Computed values

crystal & symmetry & case & functional & volume [Å³ per atom] & measured \\
\hline
ZrRb2ClI3Br2 & #8 & uniaxial strain ε = +1% along [001] & HSE06 & 41.2 & - \\
Ru-Ir-Cu compound RuIr2Cu & #123 & - & HSEsol & 13.0 & - \\
ordered Na0.5Li0.5AuF4 & #12 & - & PBEsol & 14.4 & - \\
ordered In0.4Ga0.6P0.4Sb0.6 & #160 & - & LDA & 26.6 & - \\
iridium telluride (Ir2Te) & #194 & - & SOGGA & 18.1 & - \\
Ta-Cu-Al compound Ta3Cu2Al3 & #156 & - & PBEsol & 16.2 & - \\
Sc2Mn3RuSi4 & C222 & - & MACE-MPA-0 (machine-learned potential) & 15.1 & - \\
lead aluminum niobium oxide (Pb2AlNbO6) & #87 & - & optPBE-vdW & 12.4 & - \\
hexagonal BaI2 & - & - & AM05 & 41.5 & BaI2 (Pnma): volume = 42.18 Å³/atom (diffraction) \\
yttrium bismuth oxide (Y6BiO12) & #148 & uniaxial strain ε = -2.4% along [0001] & r2SCAN+SOC & 13.8 & - \\
V4InSiC2 & P-6m2 & - & r2SCAN+D3(BJ)-ATM & 12.1 & - \\
AlBN2 & #31 & -1% equibiaxial strain in (001) & r²SCAN & 7.9 & - \\
A15 SnNb3 & #223 & uniaxial strain ε = +0.8% along [001] & MACE-MPA-0 (machine-learned potential) & 19.1 & unstrained SnNb3 (Pm-3n): volume = 18.64 Å³/atom (diffraction) \\
MoSSe & Cm & +2.25% biaxial strain in the (100) plane & rVV10 & 20.5 & - \\
ZnHfO3 & R-3 & - & r2SCAN+D3(BJ)-ATM & 11.5 & - \\
neodymium indium nitride (Nd3InN) & #221 & - & r²SCAN & 26.0 & volume = 24.70 Å³/atom (diffraction) \\